alpha-TeO2 (P41212) | AFQMC on cohesion (with the RPA's size correction) | cohesive energy from auxiliary-field quantum Monte Carlo 3.66 eV atom⁻¹ | ratio of the correlation contribution to the total cohesive energy 69 %; vs experiment: cohesive energy = 3.57 eV per atom (heats of formation)
monoclinic LaAl4Si3 (P2_1/c, #14) | r2SCAN | V/N 20.8 Å³ per atom
monoclinic CuNiF8 (C2/c, #15) | r2SCAN | V/N 11.2 Å³ per atom
(121)-oriented tetragonal WNi4 surface (I4/m, #87), no spin | r2SCAN | γ_surf 2.63 J/m²
orthorhombic Sc2WN4 (Cmcm, #63) | r2SCAN | formation enthalpy -1.37 eV atom⁻¹
monoclinic SbI2Cl (P2_1, #4) | r2SCAN+rVV10 | magnetic moment per atom 0.00 μ_B/atom
V3Mn2Fe (P-3m1) | PBEsol | G 115 GPa | Young's modulus E 301 GPa
monoclinic vanadium pentoxide (V2O5) (P2_1/c, #14) | a learned potential, harmonic, on a structure that the potential relaxed and DFT didn't | MLIP-predicted lowest ω_opt(Γ) (< 0 if imaginary) -186 cm-1 | ML-potential frequency of the top Gamma-point phonon excluding the LO shift 987 cm-1 | minimum phonon frequency over cell-doubling q-points with a machine-learned interatomic potential (negative values denote imaginary frequencies) -159 cm-1 | MLIP minimum phonon frequency ω_min (negative if imaginary, otherwise 0) -186 cm-1 | highest phonon wavenumber calculated with a machine-learning force field 1064 cm-1; vs experiment: V2O5 (layered V2O5 (PDF 41-1426), Pmmn): highest zone-centre phonon = 996 cm⁻¹ (powder, operando Raman spectroscopy)